formula	symmetry	case	functional	remark	result	experimental value
hexagonal LuIn2Bi2As	P-6m2, #187	1.5 GPa	SCAN	-	average DOS within approximately ±0.2 eV of the Fermi level 0.075 states/eV per atom	-
Cd2SnGeO6	R3	-	PET-OMat-S (machine-learned potential)	-	V/N 11.9 Å³ per atom	-
SiGe	Cm	-	DFT (PBEsol)	without LO-TO splitting	highest phonon wavenumber at q = 0 (without LO–TO splitting) 476 cm-1	Si0.5Ge0.5 (diamond-type random alloy, Fd-3m): highest zone-centre phonon = 490 cm⁻¹ (film, 300 K, Raman scattering)
RbCu4S3	P4/mmm	+5.4% shear strain between [110] and [001]	TPSS	-	average DOS within approximately ±0.2 eV of the Fermi level 0.520 states/eV per atom	-
orthorhombic Co2NiSi6	Cmmm, #65	-	PET-OMat-S (machine-learned potential)	-	V/N 12.9 Å³ per atom	-
orthorhombic CoNi4Si10	Immm, #71	+3% [001] uniaxial strain	PW91	-	V/N 13.6 Å³ per atom	-
hexagonal FeNiSn2	P6/mmm, #191	3 GPa	PET-OMat-S (machine-learned potential)	-	V/N 17.3 Å³ per atom	-
trigonal InGa2Al3N6	P3m1, #156	(11-20) biaxial strain, ε = -1.6%	DFT (PBEsol)	-	total energy per atom referenced to zero strain 6.829 meV per atom; ⟨σ_∥⟩ (tension positive) -5.782 GPa	-
cubic dirubidium hexafluoromanganate	-	(111) biaxial strain, ε = +1.6%	DFT (r2SCAN)	-	net spin moment 0.33 Bohr magnetons per atom	-
TiBiSc2O6	R32	-	DFT (PBE)	-	lattice parameter along the a axis 5.618 Å; c-axis length 14.15 Å; ρ 5.702 g/cm^3; average nearest-neighbor distance 2.011 Å	-
W3MoFe8	P3m1	-1% biaxial strain in the (10-10) plane	DFT (PBE)	doubtful	net spin moment 0.40 Bohr magnetons per atom	-
hexagonal tungsten(VI) sulfide (WS3)	P6/mmm, #191	2 GPa	DFT (PBEsol)	-	average DOS within approximately ±0.4 eV of the Fermi level 0.522 states/eV per atom	-
rhombohedral Cs2Pb2Br3Cl3	R-3m, #166	(0001) biaxial strain, ε = +2%	DFT (PBEsol)	-	lattice parameter along the a axis 8.278 Å; c-axis length 19.33 Å; ρ 4.457 g/cm^3; average nearest-neighbor distance 3.096 Å; shortest Pb–neighbor distance in the first coordination shell 2.820 Å; longest Pb–X distance (X = first-shell neighbor) 2.946 Å	-
orthorhombic Pt3Ni3Al2	Pmmm, #47	-	DFT (PBE)	-	V/N 13.3 Å³ per atom	-
monoclinic PtPdTe4	P2/m, #10	-	PET-MAD-S 1.6 (machine-learned potential)	-	lowest q = 0 optical phonon frequency ν_opt (minus sign if imaginary) 72.04 cm-1	-
orthorhombic Sn5GeC4	Imm2, #44	-	DFT (r2SCAN)	doubtful	average DOS within approximately ±0.2 eV of the Fermi level 0.073 states/eV per atom	-
rhombohedral InAl4Sb5	R3m, #160	1 GPa	vdW-DF2	-	directionally averaged hole effective mass (harmonic mean) 0.167 m₀	-
Bi2SbTe3	P3m1	+2% biaxial strain in the (0001) plane, other dimensions held	PET-OMAD-S+D3(BJ) (machine-learned potential)	-	total energy per atom referenced to zero strain 6.649 meV per atom; ⟨σ_∥⟩ (tension positive) 1.672 GPa	-
SnSSe	-	sheet, uniaxial strain ε_xx = +2.4%, x ∥ shortest lattice vector	HSE06@PBE	doubtful	EA 5.36 eV	-
orthorhombic Ga3AlP4	Amm2, #38	+2% (001) biaxial strain, out-of-plane dimension fixed	PW91	-	electron effective mass 0.10 m₀	-
trigonal In4Al2N3Sb3	P3m1, #156	-	PET-OMat-S (machine-learned potential)	-	V/N 23.0 Å³ per atom	-
tetragonal GaAlP2	P-4m2, #115	(001) biaxial strain, ε = +1%	SevenNet-l3i5 (machine-learned potential)	-	V/N 21.0 Å³ per atom	-
Zn3In2Si3N8	Pm	-	DFT (LDA)	-	electron effective mass 0.25 m₀	-
Hf2Ti6CN3	C2/m	-	DFT (r2SCAN)	-	shortest Ti–neighbor distance in the first coordination shell 2.091 Å; longest Ti–X distance (X = first-shell neighbor) 2.164 Å	-